DFT results

Within ωB97X, cesium cadmium arsenide (CsCdAs) (C2/m, monoclinic) (at the lattice parameters of CsZnAs) is found to have a calculated band gap of 4.7 eV. Within HSE06, NaSrBi intermetallic (F-43m, cubic) is found to have a calculated band gap of 1.4 eV. Zn2CdS2Se (C222, orthorhombic) was studied in HSE06, where its calculated band gap equals 1.8 eV. Within PBE0, Ga2ZnSiN4 (Pmm2, orthorhombic) is found to have a calculated band gap of 3.1 eV. AgAuAl2O4 (P-3m1) (2 + 2 superlattice) was studied in WC, where its calculated band gap equals 0.4 eV. When SnCdCu2Se4 (I-42m) is measured, the band gap is 0.9 eV (stannite, 298 K). stannite SnCdCu2Se4 (I-42m, tetragonal) was studied in HSE06, where its calculated band gap equals 0.6 eV. In experiments on MgTe (phase not stated), the band gap is 3.49 eV. NiAs-type MgTe (P63/mmc) was studied in TPSSh, where its calculated band gap equals 1.6 eV. SrMgAg2In2 intermetallic (P-3m1, trigonal) was studied in HISS+SOC, where its calculated band gap equals 0.0 eV. SnGeSiO6 (P312, trigonal) was studied in HSE06, where its calculated band gap equals 4.3 eV. AlBN2 (P-4m2, tetragonal) (under biaxial strain of +2% in the (001) plane) was studied in HSE06, where its calculated band gap equals 4.0 eV. Within HSE06, LaCaPTe (R3m, rhombohedral) (at the lattice parameters of CaLaAsTe) is found to have a calculated band gap of 1.5 eV. SrYAl4 intermetallic (F-43m, cubic) was studied in HSE06, where its calculated band gap equals 0.0 eV. As measured, SnO2 (Pbcn) has a band gap of 3.74 eV (film, optical transmission). α-PbO2-type SnO2 (Pbcn, orthorhombic) was studied in PBEsol, where its calculated band gap equals 1.3 eV. In experiments on unstrained LiO (P63/mmc), the optical gap is 3.0 eV (powder, 295 K, UV/Vis diffuse reflectance). LiO (P-62m) (+3% uniaxial strain along [1-100], other dimensions held) was studied in PBEsol0, where its calculated band gap equals 4.8 eV. ordered In1.5Ga0.5NAs (Cm, monoclinic) was studied in BEEF-vdW, where its calculated band gap equals 0.0 eV. Experiment gives InCuSr2O3S (P4/nmm) a band gap of 2.29 eV (powder, diffuse reflectance). InCuSr2O3S (P4/nmm, tetragonal) was studied in GW (G0W0 from r²SCAN), where its calculated band gap equals 1.8 eV. Within HSE06, K3HCl2 (P-3m1, trigonal) is found to have a calculated band gap of 4.7 eV. yttrium telluride (Y5Te) (P4/mmm, tetragonal) was studied in HISS, where its calculated band gap equals 0.0 eV. zinc zirconium titanium nitride (Zn3Zr2TiN6) (P31m, trigonal) was studied in LC-ωPBE, where its calculated band gap equals 7.8 eV. Within HSE06+D3(BJ), ordered WS1.25Se0.75 (P3m1, trigonal) (pressure: 0.5 GPa) is found to have a calculated band gap of 1.1 eV. Within AM05, beryllium zinc telluride (BeZn3Te4) (P3m1, trigonal) is found to have a calculated band gap of 1.5 eV. Within N12-SX, hafnium tin platinum selenide (HfSnPt2Se8) (P2/m, monoclinic) (under uniaxial strain of -2.4% in the [100] direction) is found to have a calculated band gap of 1.0 eV. tantalum rhodium boride (TaRh2B4) (Immm, orthorhombic) (under uniaxial strain of +1.5% in the [001] direction) was studied in PBEsol, where its calculated band gap equals 0.0 eV. Within HSEsol, tungsten niobium aluminum carbide (WNb2AlC2) (P3m1, trigonal) is found to have a calculated band gap of 0.0 eV.